Calculated properties

* ordered Hf₀.₅Ti₀.₅Si₀.₅Ge₀.₅ (Pm), As on the Ge site (9-fold site), 25% As-doped: rev-vdW-DF2 D(E) averaged from about 0.4 eV below to about 0.4 eV above EF 0.391 states/eV per atom
* ordered Sc₀.₅Al₀.₅N (110) (P4/mmm), d_slab = 6.5 Å: DFT-PBE IP 3.63 eV
* YSbI₆ (R3), nanosheet, 2 monolayers: DFT (LDA) IP 6.42 eV
* MgCu2-type ZrV₂, neutral Zr vacancy, V-rich case, periodic cell with 24 atoms: DFT-PBEsol E_f 3.99 eV
* ordered GaTe₀.₅Se₀.₅ (P6₃mc): r2SCAN+D3(BJ) a-axis lattice constant 3.921 Å, unit cell dimension c 16.53 Å, mass density 5.223 g/cm3, average nearest-neighbor distance 2.495 Å, mean spacing of neighbouring layers 8.263 Å
* ordered Hf₀.₅Ti₀.₅O₂ (100) (P4̄2₁m), d_slab = 9.5 Å: DFT-HSE06 theoretical band gap 4.56 eV; vs experiment: Hf0.5Ti0.5O2 (orthorhombic, Pbcn): optical gap = 3.42 eV (film, as deposited, indirect allowed transition, XPS Hf:Ti 0.48:0.52, optical absorption)
* In₂CS (R3m), Ga on the In site (4-fold site), 1 of 26 replaced: DFT-r2SCAN theoretical widest gap in the density of states around EF 0.420 eV, theoretical gap between the highest occupied and lowest unoccupied levels 0.000 eV
* ZrAgGe (001) (I4/mmm), d_slab = 14.3 Å: DFT-PBEsol surface energy σ 1.68 J/m^2
* zinc-blende aluminium phosphide (110), d_slab = 15.5 Å: DFT-r2SCAN theoretical band gap 1.54 eV; vs experiment: bulk AlP (F-43m): band gap = 2.45 eV (300 K, indirect)
* vacancy-ordered double perovskite rubidium hexabromotellurate, neutral Br interstitial, 36-site supercell: DFT-PBE theoretical widest gap in the density of states around EF 0.592 eV, theoretical gap between the highest occupied and lowest unoccupied levels 0.000 eV; vs experiment: undoped Rb2TeBr6 (Fm-3m): optical gap = 2.07 eV (powder, UV-visible absorption edge)
* ordered Al₀.₂₅Ga₀.₇₅As₀.₇₅Sb₀.₂₅ (Pmm2): DFT-PBEsol theoretical band gap 0.33 eV
* ordered Mg₀.₃₇₅Zn₀.₆₂₅O (P3m1), neutral Mg vacancy (site 2 of 3), vs. pure elements, 48 atoms/cell: DFT-PBEsol E_f 8.53 eV
* CdPb₂Cl₆ (P3̄1m): DFT-PBEsol orientationally averaged effective hole mass (harmonic average) 0.727 m0, VRH shear modulus G 10.99 GPa, E_Hill 30.09 GPa, elastic constant C11 52.88 GPa, elastic constant C12 33.96 GPa, elastic constant C13 32.96 GPa
* Ga5AlN6 (Cm), neutral Al-on-Ga antisite (site 3 of 5), 24-atom cell: PBE0@PBE theoretical widest gap in the density of states around EF 4.376 eV, theoretical gap between the highest occupied and lowest unoccupied levels 4.376 eV
* Ni3Al4 (C2/m), (001) surface, 13.6 Å film: vdW-DF2 work function 4.23 eV
* Fe3Ru (Imm2): DFT-PBEsol mean Fe–neighbor distance (12 nearest neighbors) 2.480 Å
* alpha-AuSe (C2/m), sheet, 2 layers: PBE+D3 theoretical band gap 0.00 eV; vs experiment: bulk AuSe (β, C2/m): band gap = 0.7 eV (bulk)
* CdHgSTe (R3m), (11-20) surface, 6.6 Å film: PBE+D3 surface energy σ 0.38 J/m^2
* baddeleyite (zirconium dioxide), neutral O interstitial, Zr-rich case, periodic cell with 24 atoms: DFT-PBE (remark: doubtful: it includes the strain energy of another functional's geometry) E_f 6.85 eV
* Al₂CTe (112̄0) (R3m), d_slab = 12.7 Å: DFT-PBEsol IP 4.51 eV
* Li₂GeO₃ (lithium metagermanate) (Cmc2₁), (100) facet, d_slab = 4.8 Å: PBE+D3 IP 6.19 eV
* VTaNbC3 (P3m1), neutral V-on-Nb antisite, 24-atom cell: DFT (LDA) D(E) averaged from about 0.4 eV below to about 0.4 eV above EF 0.412 states/eV per atom
* Cr₂Mo₂FeCoB₄ (P2/m): SevenNet-l3i5 (machine-learned potential) transverse elastic wave velocity in the polycrystal 3.906 km/s, θD from elastic constants 610.7 K
* TiSnS₄ (Cm), nanosheet, 3 monolayers: r2SCAN+rVV10 theoretical smallest direct gap 0.916 eV
* NbMoSe₄ (Cm): MACE-MPA-0 (machine-learned potential) (remark: doubtful: it includes the strain energy of another functional's geometry) heat of formation -0.73 eV/atom
* BaTa3O6 (Cm), neutral Ta vacancy, 30-atom cell: DFT-PBEsol D(E) averaged from about 0.4 eV below to about 0.4 eV above EF 0.317 states/eV per atom
* SnGe₂O₆ (C2/c), vanadium on the Sn site, 1 of 4 replaced: DFT-r2SCAN a-axis lattice constant 9.984 Å, unit-cell edge length b 9.001 Å, unit cell dimension c 5.595 Å, average distance from the dopant site to its 6 nearest neighbors 1.960 Å, relative change in volume per atom -1.054 %
* ordered Ta₀.₅Nb₀.₅C (100) (C2/m), d_slab = 6.3 Å: SevenNet-0 (machine-learned potential) surface energy σ 2.79 J/m^2
* TaNbP2 (Pmm2), (010) surface, 5.0 Å film: DFT-PBEsol average nearest-neighbor distance 2.446 Å, film thickness measured between the outermost atomic centers 3.303 Å, minimum atomic pair distance r_min 2.377 Å
* PtSn₄ (001) (Ccce), d_slab = 6.4 Å: DFT-PBEsol surface energy σ 0.76 J/m^2
* GeSiN₂O (010) (Cc), d_slab = 11.4 Å: DFT-PBEsol IP 6.64 eV
* hexagonal sodium bismuthide (0001) (P6₃/mmc), d_slab = 14.0 Å: DFT-PBEsol surface energy σ 0.36 J/m^2